Q: What does DFT (PBE) give for rutile-type tungsten dioxide?
A: The volume is 11 Å³/atom.
As measured, WO2 (P21/c) has a volume of 11.09 Å³/atom (diffraction).

Q: What does vdW-DF-cx give for PdGeO2 (space group R-3m)?
A: The theoretical band gap is 0.0 eV.